Calculated properties

gamma-Cu3Sn, under 12 GPa by DFT (PBEsol) -> volume 12.9 Å³ per atom [expt.: Cu3Sn (Cmcm) at ambient pressure: volume = 14.29 Å³/atom (293 K, diffraction)]
C8H7PO2 (P21) by rVV10 -> volume 10.6 Å³ per atom
MoAsP (Pca21), biaxially strained by +1% in the (001) plane by DFT (PBEsol) -> volume 15.7 Å³ per atom
Ti2W3Ni (C2), under 8 GPa by EAM (force field) (remark: doubtful: it relaxed to a cell whose proportions differ from the given one's by over 8%) -> volume 15.3 Å³ per atom
ZnMn2CrO6 (R3), +1.5% biaxial strain in the (0001) plane by r2SCAN meta-GGA -> volume 9.9 Å³ per atom
Zn2GaAl (C2/m), -2.4% biaxial strain in the (001) plane by DFT (PBEsol) -> volume 14.9 Å³ per atom
Cs2Ba2STe2 (C2/m) by MACE-MPA-0+D3(BJ) (machine-learned potential) -> volume 45.4 Å³ per atom
Ge3Sn4 (R3c) by r2SCAN meta-GGA -> volume 25.7 Å³ per atom